Calculated properties

RbPb2Br5 [I4/mcm] was studied in r2SCAN meta-GGA, where its E_f equals -1.33 eV per atom.

Within r2SCAN meta-GGA, orthorhombic PdSe2 [Pbca] is found to have an E_f of -0.32 eV per atom.

manganocolumbite (MnNb2O6) was studied in revPBE, where its E_f equals -2.29 eV per atom.

wurtzite-derived BeSiN2 was studied in PBE0, where its E_f equals -1.31 eV per atom.

When GdRh2 (Fd-3m) is measured, the formation enthalpy is -196.2 kJ/mol (powder, direct synthesis calorimetry). GdRh2 [Fd-3m] was studied in BLYP, where its E_f equals -0.78 eV per atom.

In experiments on BaCrO4 (Pnma), the formation enthalpy is -1428 kJ/mol (298 K). BaCrO4 [Pnma] was studied in vdW-DF-cx, where its E_f equals -2.54 eV per atom.

Na2MnGe2Se6 [I4/mcm] was studied in revPBE, where its E_f equals -0.58 eV per atom.

YbIn3 intermetallic [Pm-3m] was studied in r2SCAN+D3, where its E_f equals -0.51 eV per atom.